At the SevenNet-l3i5 (machine-learned potential) level, tetragonal VNb$_2$CN$_2$ in I4mm shows a V/N of 10.5 Å³/atom.

At the DFT (PBEsol) level, monoclinic PdPt$_3$Si$_4$ in Pm (+2% biaxial strain in the (010) plane) shows a maximum first-shell bond length around palladium of 2.924 Å and a strain along the (010) plane normal of -2.367 %.

At the DFT (PBEsol) level, a freestanding sheet of SnZrSe$_4$ (+1% uniaxial strain along a shortest lattice vector) shows an in-plane transverse strain of -0.479 %.

According to rSCAN, rhombohedral AlFeLa$_2$O$_6$ in R-3 (remark: doubtful: the run may have ended in a false, metastable or unconverged electronic or spin state) has a net magnetic moment μ of 0.25 μB/atom.

According to DFT (PBEsol), Sc2AuZnGe2 in Pmm2 has a density ρ of 7.976 g/cm3, an average nearest-neighbor distance of 2.603 Å, an a of 3.239 Å, a lattice parameter b of 4.305 Å, a c-axis lattice parameter of 7.430 Å and an average of the 3 shortest interatomic distances from the Zn site of 2.443 Å.

At the DFT (PBEsol) level, tetragonal strontium titanate in P4mm shows a V/N of 11.8 Å³/atom. Measurements on SrTiO3 (Pm-3m) find a volume of 11.91 Å³/atom (diffraction).

At the DFT (PBE) level, rhombohedral AlIn$_2$ScO$_6$ in R3 shows a ΔE$_f$ of -2.37 eV per atom.

At the DFT (PBE) level, cubic tungsten trioxide shows an a of 3.827 Å, a density ρ of 6.866 g/cm3, an average nearest-neighbor distance of 1.914 Å, a shortest bond length from O to its first coordination sphere of 1.914 Å and a maximum first-shell bond length around oxygen of 1.914 Å. As measured, it has a = 3.772 Å (powder). As measured, WO3 (P21/c) has a density of 7.16 g/cm³ (crystalline, approximate).

At the DFT (PBE) level, tetragonal CrHfN$_2$ in P4/mmm shows a V/N of 10.7 Å³/atom.

According to MEAM (force field), MnFe2Ni in P4/mmm (-1% uniaxial strain along [001]) has a strain energy of 0.290 meV per atom and a tension-positive uniaxial stress of -0.772 GPa.

At the DFT (PBEsol) level, tetragonal SnHf$_3$O$_8$ in P-4m2 shows a V/N of 11.0 Å³/atom.

At the Vashishta (force field) level, 4H-SiC in P63mc (-3% biaxial strain in the (0001) plane) shows a strain energy of 28.65 meV per atom and an average in-plane stress (tensile positive) of -15.65 GPa.

According to DFT-LDA, RbKCd2F6 in P4/mmm has a calculated smallest direct gap of 4.392 eV.

At the DFT (PBEsol) level, orthorhombic NiCoMn$_2$ in Pmmm (-0.5% biaxial strain in the (001) plane) shows a net magnetic moment μ of 0.00 μB/atom.

At the DFT (PBE) level, anatase titanium dioxide (+0.5% uniaxial strain along [110]) shows an a of 3.809 Å, a c-axis lattice parameter of 9.690 Å, a density ρ of 3.774 g/cm3, an average nearest-neighbor distance of 1.950 Å, a shortest bond length from O to its first coordination sphere of 1.950 Å and a maximum first-shell bond length around oxygen of 2.003 Å. In experiments on unstrained TiO2 (anatase, I41/amd), a = 3.785, c = 9.514 Å and the density is 3.87 g/cm³.

At the DFT (PBEsol) level, monoclinic Pd$_3$CoGeSi$_3$ in Pm (-1% biaxial strain in the (001) plane) shows an a of 5.444 Å, a lattice parameter b of 3.330 Å, a c-axis lattice parameter of 6.145 Å, a density ρ of 7.975 g/cm3, an average nearest-neighbor distance of 2.366 Å and a shortest bond length from Ge to its first coordination sphere of 2.383 Å.

At the PET-OMat-S (machine-learned potential) level, orthorhombic Ge$_2$SnSe$_2$Te in Imm2 shows a lowest zone-centre optic mode frequency (negative when imaginary) of -92.09 cm-1.

According to DFT-LDA, Fe7Co in Im-3m has an average DOS within approximately ±0.2 eV of the Fermi level of 0.927 states/eV per atom, a spin polarization near the Fermi level of 22.41 % and a highest spin magnetic moment among all atomic sites of 2.239 μ_B.

According to HSE06@PBE, NaAgClBr in R3m has a calculated band gap of 3.61 eV.

At the DFT-LDA level, trigonal GeZnO$_2$ in P3m1 (at 10 GPa) (remark: doubtful) shows an average DOS within approximately ±0.4 eV of the Fermi level of 0.186 states/eV per atom.

According to LDA (VWN)+SOC, alpha-Sn in Fd-3m has an average DOS within approximately ±0.2 eV of the Fermi level of 0.104 states/eV per atom.

At the DFT (PBE) level, cubic niobium nitride in Fm-3m shows an elastic tensor component C$_{44}$ of 84.12 GPa, a VRH Poisson's ratio of 0.309, a polycrystalline longitudinal elastic wave velocity v$_l$ of 7.711 km/s, a speed of sound (shear waves, polycrystal) of 4.051 km/s and a θ$_D$^el of 610.5 K. In experiments on it, the C44 is 117 GPa (295 K, neutron scattering), the Poisson's ratio is 0.26 (sound velocity) and the Debye temperature is 363 K (calorimetric, heat capacity). In experiments on NbN (hexagonal epsilon-NbN, P63/mmc), the longitudinal speed of sound is 8.77 km/s (ceramic, 300 K, ultrasonic interferometry) and the transverse speed of sound is 4.91 km/s (ceramic, 300 K, ultrasonic interferometry).

According to DFT (PBEsol), a freestanding sheet of VNbS$_2$Se$_2$ (remark: doubtful) has a net magnetic moment μ of 0.11 μB/atom.

At the r2SCAN meta-GGA level, monoclinic ordered GeS$_{0.25}$Se$_{0.75}$ in Cc (remark: doubtful: it includes the strain energy of another functional's geometry) shows a ΔE$_f$ of -0.22 eV per atom.